Simulation summary

Within SevenNet-l3i5 (machine-learned potential), Pd4SiGe3 (space group Pm) is found to have a K0 of 122 GPa.

monoclinic NbRe₃S₄Se₄ (space group #6) was studied in PBE+D3(BJ), where its electronic DOS in a window of about ±0.4 eV centered on the Fermi energy equals 0.214 states/eV per atom.

Within CHGNet 0.3.0 (machine-learned potential), calcite-type scandium borate (-2% biaxial strain in the (11-20) plane) is found to have a volume per atom of 10 Å^3/atom. When unstrained ScBO3 (R-3c) is measured, the volume is 9.93 Å³/atom (diffraction).

Within revPBE, orthorhombic F₁₄GeSiTl₆ (space group #65) (at 1.5 GPa) is found to have a me* of 0.48 m_e.